Benchmark for β-Nb2N

Lattice constant c
- calculated, PBEsol: 4.948 Å
- calculated, r2SCAN: 4.982 Å
- calculated, PBE: 4.994 Å
- calculated, LDA: 4.92 Å
- measured: 4.988 Å (β)
- measured: 4.987 Å

Lattice constant a
- calculated, r2SCAN: 5.299 Å
- calculated, PBEsol: 5.26 Å
- calculated, LDA: 5.233 Å
- calculated, PBE: 5.309 Å
- measured: 5.267 Å

Formation energy
- calculated, LAK: -1.023 eV/atom
- calculated, OFR2: -1.066 eV/atom
- calculated, PBEsol: -1.074 eV/atom
- calculated, LDA: -1.239 eV/atom
- calculated, HSE06: -1.061 eV/atom
- calculated, SCAN+rVV10: -1.109 eV/atom
- calculated, the RPA on formation and cohesion (on r2SCAN's orbitals): -0.98 eV/atom
- calculated, SevenNet-0 (machine-learned potential): -0.869 eV/atom
- calculated, r2SCAN: -1.053 eV/atom
- calculated, MS-PBEl: -0.893 eV/atom
- calculated, optB88-vdW: -1.17 eV/atom
- calculated, PBE: -0.99 eV/atom
- calculated, MACE-MPA-0 (machine-learned potential): -0.874 eV/atom
- calculated, r2SCAN+rVV10: -1.103 eV/atom
- measured: -255.6 kJ/mol, or -0.8832 eV/atom (formation enthalpy, 298.15 K, combustion bomb calorimetry)